Simulation summary

compound & symmetry & system & experimental value & functional & remark & result \\
\hline
AlInN$_{2}$(010) & Pna2$_{1}$ & 13.3 Å film & - & HSE06 hybrid DFT & - & surface energy 1.88 J/m2 \\
Au$_{2}$TlKTe$_{2}$ & P$\bar{3}$m1 & neutral Au vacancy, 24-atom cell & - & r2SCAN meta-GGA & - & density of states within about 0.4 eV of the Fermi level 0.168 states/eV per atom \\
Zn$_{2}$Cu$_{3}$Mg & P6$_{3}$/mmc & - & - & HSE06 hybrid DFT & - & density of states within about 0.4 eV of the Fermi level 0.202 states/eV per atom \\
In$_{2}$Au(311) & Fm$\bar{3}$m & 5.9 Å film & - & DFT-LDA & doubtful: it includes the strain energy of another functional's geometry & surface energy 0.99 J/m2 \\
ZnSnPSb & Cc & - & - & r2SCAN meta-GGA & - & mean electron effective mass 0.05 m_e \\
Sn$_{2}$CaTe$_{3}$ & - & (001)-oriented slab, about 13 Å thick ({110} on the underlying cubic axes) & - & r2SCAN meta-GGA & - & ionization energy 4.82 eV \\
CuLa$_{6}$Se$_{5}$(010) & C2/m & 6.4 Å film & - & r2SCAN meta-GGA & - & density of states within about 0.2 eV of the Fermi level 0.781 states/eV per atom \\
SrAg2SeTe & P3m1 & neutral Se-on-Ag antisite (next to 3 Ag, 3 Se and 1 Te), 30-atom cell & - & r²SCAN+D3(BJ) & doubtful & net spin moment of the cell 0.154 μB; largest spin moment on one atom 0.028 μB \\
SnPd$_{9}$Hf$_{2}$ & P4/mmm & Ta-for-Hf substitution, 1 in 4 & - & DFT (PBEsol) & - & density of states within about 0.4 eV of the Fermi level 0.296 states/eV per atom \\
Ga$_{2}$Cu$_{4}$ZrSc & P$\bar{6}$m2 & - & - & DFT (PBEsol) & - & lowest optical phonon at the zone centre (negative if imaginary) 89.07 cm⁻¹ \\
CaF$_{2}$ & P4$_{2}$/mnm & - & CaF2 (Fm-3m): volume 13.59 Å³/atom (diffraction) & GAM & - & volume 16.4 Å³/atom \\
NiCuK$_{2}$F$_{6}$ & I4/mmm & - & - & PBEsol+DMFT & - & largest lasting moment of a d shell in the paramagnet 1.913 μB; largest instantaneous moment of a d shell 1.934 μB \\
Bi$_{2}$CoTi$_{4}$ & C2/c & neutral Co vacancy, 28-atom cell, from the pure elements & - & DFT (PBEsol) & doubtful: it relaxed to a cell whose proportions differ from the given one's by over 8% & formation energy 3.15 eV \\
ZnHgTe$_{2}$(100) & Pmn2$_{1}$ & 8.9 Å film & - & HSE06 hybrid DFT & - & electron affinity 3.73 eV \\
Ti6Mo2AlCo3 & Cmmm & - & - & r2SCAN meta-GGA & - & formation energy -0.28 eV/atom \\
BiHfSr$_{2}$O$_{6}$(010) & P2$_{1}$/c & 8.9 Å film & - & DFT (PBEsol) & doubtful: a missing or small moment may come from starting with too little spin, or none & density of states within about 0.2 eV of the Fermi level 0.220 states/eV per atom \\
Y$_{3}$Ca$_{3}$As$_{2}$PS$_{3}$ & Cm & - & - & r²SCAN+rVV10 & doubtful & mean electron effective mass 0.30 m_e \\
InAl$_{4}$LiS$_{4}$Se$_{4}$ & P$\bar{4}$2m & - & - & PBEsol0 & - & calculated band gap 3.50 eV \\
Sc6PtP2Se3 & P-1 & neutral Pt-on-P antisite, 36-atom cell, from the pure elements & - & r²SCAN+D3(BJ) & - & formation energy 1.57 eV \\
GaAuPdPt & P4mm & - & - & r2SCAN meta-GGA & - & calculated band gap 0.00 eV \\
Li2EuGeS4 & I-42m & (100) surface, 13.0 Å film & - & DFT (PBEsol) & - & mean distance to the nearest neighbour 2.359 Å; distance between the film's outermost nuclei 12.51 Å; shortest distance between two atoms 2.197 Å \\
Ti3B4 & C2/m & S substituting for B (9-fold site), 1 in 20 & - & HSE06 hybrid DFT & - & density of states within about 0.4 eV of the Fermi level 0.234 states/eV per atom \\
AuRu$_{2}$Sc$_{3}$(101) & P4/mmm & 12.3 Å film & - & r2SCAN meta-GGA & - & work function 3.32 eV \\
GaZnNi$_{4}$Hf$_{2}$ & P$\bar{3}$m1 & - & - & DFT (PBEsol) & - & formation energy -0.53 eV/atom \\
UAgCu4 & F-43m & In substituting for Ag, 12.5% In & - & DFT (PBEsol) & not the ground state & lattice constant a 7.056 Å; mean distance from the doped site to its 16 nearest neighbours 2.983 Å; change in volume per atom 0.933 % \\
Rh$_{3}$Ir(111) & Pm$\bar{3}$m & 4.4 Å film & - & r2SCAN meta-GGA & - & surface energy 2.30 J/m2 \\
Ba2PI & R-3m & (11-20) surface, 11.7 Å film & - & HSE12+SOC & - & calculated band gap 1.90 eV \\
ZnCu$_{2}$SiS$_{3}$Te(010) & Cm & 7.5 Å film & - & DFT-LDA & doubtful: it includes the strain energy of another functional's geometry & surface energy 0.73 J/m2 \\
MnScCsBr$_{6}$(11$\bar{2}$0) & P312 & 6.8 Å film & - & HISS & - & net magnetic moment 0.56 μB/atom \\
In$_{2}$IrSr(001) & Cmcm & 8.0 Å film & - & HSE06 hybrid DFT & - & work function 3.67 eV \\
W2Al & P-3m1 & - & - & SevenNet-l3i5 (machine-learned potential) & - & lowest optical phonon at the zone centre (negative if imaginary) 71.93 cm⁻¹ \\
VLuO$_{4}$(001) & P2/c & 5.1 Å film & - & r²SCAN-L & - & electron affinity 4.42 eV \\